- Mg2CdZnSe4 (space group R3m): MGGAC directionally averaged hole effective mass (harmonic mean) 0.647 m0
- BaMgO2 (space group Pnma): DFT (PBEsol) directionally averaged hole effective mass (harmonic mean) 1.355 m0, VRH shear modulus G 42.21 GPa, Young's modulus (Voigt–Reuss–Hill average) 110.2 GPa, ΔE (vs. P4/nmm phase) 39.39 meV/atom, Hill-averaged Poisson ratio 0.306
- Ba₆ZrS₈ (space group No. 225): optB88-vdW (remark: doubtful) directionally averaged hole effective mass (harmonic mean) 0.746 m0
- ZnP₂ (space group No. 33): vdW-DF-C09 directionally averaged hole effective mass (harmonic mean) 0.390 m0; vs measured: ZnP2 (P21/c): hole mass = 4.27 m_e (along a, exciton reflectivity and transmission spectra)
- Fe₂BiNbO₆ (space group No. 146): r²SCAN+rVV10 directionally averaged hole effective mass (harmonic mean) 7.918 m0, max. atomic spin moment ms 3.610 μ_B
- ScSO (space group No. 64): DFT (PBEsol) directionally averaged hole effective mass (harmonic mean) 0.451 m0, VRH shear modulus G 54.96 GPa, Young's modulus (Voigt–Reuss–Hill average) 143.9 GPa, Hill-averaged Poisson ratio 0.309, longitudinal sound speed in the polycrystalline material 7.280 km/s
- Sr2SF2 (space group I4/mmm): r²SCAN+D4 (remark: doubtful) directionally averaged hole effective mass (harmonic mean) 1.099 m0
- ordered BeS₀.₅Se₀.₅ (space group No. 122): GLLB-SC directionally averaged hole effective mass (harmonic mean) 0.617 m0
- KCaAs (space group P4/nmm): DFT (PBEsol) (remark: doubtful) directionally averaged hole effective mass (harmonic mean) 1.649 m0
- Rb₂SnZn₂Te₄ (space group No. 12): r2SCAN meta-GGA (remark: doubtful) directionally averaged hole effective mass (harmonic mean) 0.728 m0
- ZnAc₂O₄ (space group No. 139): r2SCAN meta-GGA directionally averaged hole effective mass (harmonic mean) 0.702 m0
- AuAlS₂ (space group No. 49): rev-vdW-DF2 directionally averaged hole effective mass (harmonic mean) 0.311 m0, VRH shear modulus G 16.74 GPa, Young's modulus (Voigt–Reuss–Hill average) 41.76 GPa, ΔE (vs. R3̄m phase) 59.69 meV/atom, Hill-averaged Poisson ratio 0.247
- SrHfNb2O8 (space group P-3m1): r2SCAN meta-GGA directionally averaged hole effective mass (harmonic mean) 3.112 m0
- In2S2Te (space group I41md): DFT-LDA directionally averaged hole effective mass (harmonic mean) 2.058 m0
- CdMg2SeTe2 (space group C222): vdW-DF directionally averaged hole effective mass (harmonic mean) 0.669 m0
- Cs₂NaRhCl₆ (space group No. 164): r²SCAN+D3(BJ)+SOC (remark: doubtful) directionally averaged hole effective mass (harmonic mean) 4.968 m0